Calculated properties

According to r2SCAN, ZrTiO4 (zirconium titanate) [P-4m2, No. 115] has a computed band gap of 2.74 eV. In the lab, ZrTiO4 (alloy, Pbcn) shows a band gap of 3.65 eV (diffuse reflectance at room temperature).
According to r²SCAN+rVV10, TiGeSi [F222, No. 22] has a computed band gap of 0.00 eV.
According to PBE0, HfTiO4 (hafnium titanate) [I-4m2, No. 119] (at a pressure of 5 GPa) has a computed band gap of 4.61 eV. In the lab, HfTiO4 (orthorhombic, Pbcn) shows an optical gap of 3.42 eV (film, annealed, indirect allowed transition, XPS Hf:Ti 0.38:0.62, optical absorption).
According to HSE06@PBE, Ga2AlAs3 [Imm2, No. 44] (cell parameters taken from Ga2AlP3) has a computed band gap of 1.90 eV.
According to HSE06, a 2D sheet of Bi2S3 (bismuth sulfide) (cell parameters taken from Bi2Se3) has a computed band gap of 1.44 eV.
According to PBE, Pb2GeS3 [P-3m1] (+2.4% biaxial strain in the (0001) plane, other dimensions held) has a computed band gap of 0.31 eV.
According to HSE06@PBE, Na4SnO4 (sodium orthostannate) [P-1, No. 2] has a computed band gap of 3.76 eV.
At the WC level, matlockite-type BaFCl [P4/nmm] (+2.4% biaxial strain in the (001) plane, other dimensions held) shows a computed band gap of 5.41 eV.